Calculated properties

formula; symmetry; system; functional; result; measured
trigonal LuCuSe2; P3m1; -; HSEsol; wavenumber of the lowest-lying optical phonon at the Brillouin zone centre (negative if imaginary) 44.57 cm^-1; -
cubic PtNa2; Fm-3m; -; DFT (PBEsol); computed direct gap Eg,dir 0.656 eV; -
trigonal GaB2Sb3; P3m1; -; r2SCAN meta-GGA; "density 5.900 g cm⁻³; mean distance to the closest neighbouring atom 2.335 angstrom; lattice parameter along the a axis 3.905 angstrom; lattice constant c 9.733 angstrom; mean distance between the Sb site and its first-shell neighbors 2.345 angstrom"; -
monoclinic Cu2AgFrSe2; C2/m; -2% equibiaxial strain in (010); DD-PBE0; computed direct gap Eg,dir 3.112 eV; -
BaAg2S2; P-3m1; -; r2SCAN meta-GGA; "lattice parameter along the a axis 4.385 angstrom; lattice constant c 7.241 angstrom; density 5.746 g cm⁻³; mean distance to the closest neighbouring atom 2.758 angstrom; average distance between Ba and its 6 nearest neighbours 3.138 angstrom"; a = 4.386, c = 7.194 Å (diffraction)
hexagonal MoVTi2N4; P-6m2; -; OFR2; enthalpy of formation -1.4 eV/atom; -
tetragonal Sn2YAl; I4/mmm; -; PET-OMat-S (machine-learned potential); "isotropic shear modulus μ (Hill approximation) 28.52 GPa; E_VRH 73.29 GPa; elastic constant C11 96.22 GPa; elastic constant C12 46.91 GPa; elastic constant C13 27.30 GPa; elastic constant C33 115.3 GPa"; -
ZrTiPd; P4/nmm; -; DFT (PBEsol); "basal-plane resistivity scaling figure of merit (ρ0λ) 11.10 10⁻¹⁶ Ω m²; ρ0 × λ (∥ c) 15.96 10⁻¹⁶ Ω m²; ν_VRH 0.350; aggregate compressional wave velocity VP 5.152 km s⁻¹; polycrystalline transverse sound velocity 2.472 km s⁻¹; elastic Debye temperature θD 318.9 K"; -